Simulation summary

pyrochlore Lu₂V₂O₇ [Fd-3m], external pressure of 4 GPa by CHGNet 0.3.0 (machine-learned potential) → volume 11.1 Å³/atom
Zr6Co4AgAu [I4/mmm], +1% uniaxial strain along [001], other dimensions held by r2SCAN meta-GGA → density of states within about 0.4 eV of the Fermi level 1.108 states/eV per atom, energy relative to the unstrained cell 0.956 meV/atom, uniaxial stress, positive in tension 1.711 GPa
Ba₂ZnBi₂ [Ibam], uniaxially strained by +1.2% along [010] by MACE-MPA-0 (machine-learned potential) → volume 38.9 Å³/atom [lab value: unstrained Ba2ZnBi2 (Ibam): volume = 36.96 Å³/atom (200 K, diffraction)]
FeIr₈ [I4/mmm], (001) biaxial strain, ε = +3% by HSE06 hybrid DFT → density of states within about 0.2 eV of the Fermi level 0.704 states/eV per atom, spin polarisation near the Fermi level 18.25 %, largest spin moment on one atom 3.646 μB
BaAl₂SnO₆ [R-3], in the BaAl₂PbO₆ lattice by HSE06 hybrid DFT → calculated smallest direct gap 5.375 eV, hole mass (harmonic mean over directions) 1.737 m_e
AsCl₅ [P6₃/mmc], in the SbCl₅ lattice by rev-vdW-DF2 (remark: doubtful) → hole mass (harmonic mean over directions) 4.436 m_e
ZrMnO₄ [P2₁/c], external pressure of 6 GPa by AK13 → largest spin moment on one atom 2.884 μB
RbCrSe2O8 [P-3], on the lattice of RbCrS2O8 by mBJ → calculated band gap 4.06 eV
Hf₄Fe₃Pt [Pmmm] by WC → density of states within about 0.2 eV of the Fermi level 0.633 states/eV per atom, spin polarisation near the Fermi level 50.18 %, largest spin moment on one atom 0.857 μB
CO₂ [Pbcn], external pressure of 8 GPa by DFT-LDA → lowest optical phonon at the zone centre (negative if imaginary) -82.19 cm⁻¹
21R-SiC [R3m] by Tersoff (force field) → volume 10.4 Å³/atom [lab value: SiC (P3m1): volume = 10.34 Å³/atom (diffraction)]
Mn₂Fe₃Al [P4/mmm] by PET-OMat-S (machine-learned potential) → shear modulus (Hill average) 102.1 GPa, Young's modulus (Hill average) 262.9 GPa, elastic constant C11 284.7 GPa, elastic constant C12 158.4 GPa, elastic constant C13 169.9 GPa, elastic constant C33 288.4 GPa
V₇Ru [Im-3m] by HISS → density of states within about 0.2 eV of the Fermi level 1.054 states/eV per atom
BaPdRuGe₂ [I-4m2] by GGA-PBEsol (remark: doubtful) → lattice constant c 11.88 Å
AuPS₂ [Pm] by vdW-DF3-opt2 → hole mass (harmonic mean over directions) 0.815 m_e
ordered Ba₀.₅Sr₀.₅HgSb [P-3m1], external pressure of 2 GPa by r2SCAN meta-GGA → density of states within about 0.2 eV of the Fermi level 0.297 states/eV per atom